Computed values

trigonal Rb₃MnGe₂Br₉ (space group P3̄m1, trigonal) | r²SCAN+U+rVV10 shifted to the HSE06 gap | calculated blueshift of the absorption onset from the bandgap 0.16 eV | optical absorption edge at 10 μm⁻¹ (direct transitions only) 2.97 eV | direct-transition absorption coefficient α(589 nm) 0.00 per μm | ideal solar conversion efficiency of a 0.5 micron thick PV cell without phonon-assisted absorption 10.4 %
trigonal BaLuHO₂ (space group P3₂21, trigonal) | r2SCAN | in-plane (ab) hole effective mass 1.9 m_0 | mh* along c 0.98 m_0
orthorhombic NH₄Sn(HPO₄)F (space group Pnma, orthorhombic) | r²SCAN+rVV10 | volume per atom 10.0 Å³ per atom; vs measured: volume = 10.47 Å³/atom (diffraction)
monoclinic Sr₃Sc₂Bi₄ (space group C2/m, monoclinic) | r²SCAN+rVV10 | maximum ρλ over the transport axes 273 ×10⁻¹⁶ Ω m²
K4ZnBi2 (space group C2221) | r²SCAN+rVV10 | minimum zinc–bismuth bond distance d_min 2.55 Å | minimum potassium–bismuth bond distance d_min 3.49 Å | minimum potassium–zinc bond distance d_min 3.52 Å
monoclinic Na₂Cr₂SbS₆ (space group C2/m, monoclinic) | r2SCAN | enthalpy of formation -0.99 eV per atom
orthorhombic La₃Pd₅Al₆ (space group Pmmn, orthorhombic) | r2SCAN | average QTAIM atomic volume of La 21.5 Å³ | average QTAIM atomic volume of Pd 27.4 Å³ | average QTAIM atomic volume of Al 12.2 Å³
orthorhombic Sr₂MgBiSb (space group Cmc2₁, orthorhombic) | r²SCAN+rVV10 | elastic constant C11 78.2 GPa | elastic constant C12 25.3 GPa | elastic constant C13 24.0 GPa | elastic constant C22 57.6 GPa | elastic constant C23 21.9 GPa | elastic constant C33 38.0 GPa
triclinic C₄H₇ONICl (space group P1̄, triclinic) | r²SCAN+rVV10 | volume per atom 11.7 Å³ per atom; vs measured: volume = 12.05 Å³/atom (110 K, diffraction)
Sc2Ni3B6 (space group Cmmm) | r2SCAN (remark: metallic, and in good metals electrons carry most of the heat) | K/G 1.43 | longitudinal speed of sound 8.90 km/s | transverse sound velocity 5.35 km/s | average sound velocity 5.92 km/s | θD 830 K | amorphous limit of the lattice thermal conductivity 2.4 W/m-K
LaCo2Ni (space group R3m) | r2SCAN | highest spin moment in any atom-centred sphere 1.86 μ_B
Na6BaO4 (space group P42/nmc) | r2SCAN | volume per atom 16.4 Å³ per atom
Rb2AcOsO6 (space group Fm-3m) | r2SCAN | magnetic moment at the Os site 0.43 μ_B
orthorhombic Sc₂RhB₆ (space group Pbam, orthorhombic) | r2SCAN | 450 nm reflectance 46 % | 550 nm reflectance 45 % | 633 nm reflectance 46 % | 650 nm reflectance 46 %
tetragonal Y₂ZnGa₅ (space group I4mm, tetragonal) | r2SCAN | Y 4d projected DOS at the Fermi level (states/eV per Y atom) 0.45 | Zn 3d projected DOS at the Fermi level (states/eV per Zn atom) 0.009 | Ga 4s projected DOS at the Fermi level (states/eV per Ga atom) 0.048 | Ga 4p projected DOS at the Fermi level (states/eV per Ga atom) 0.19
monoclinic ordered CaI₁.₅Cl₀.₅ (space group C2/m, monoclinic) | r²SCAN+rVV10 shifted to the HSE06 gap | optical absorption edge at 1 μm⁻¹ (direct transitions only) 5.31 eV | calculated blueshift of the absorption onset from the bandgap 0.53 eV | optical absorption edge at 10 μm⁻¹ (direct transitions only) 5.52 eV | direct-transition absorption coefficient α(589 nm) 0.00 per μm | ideal solar conversion efficiency of a 0.5 micron thick PV cell without phonon-assisted absorption 0.0 %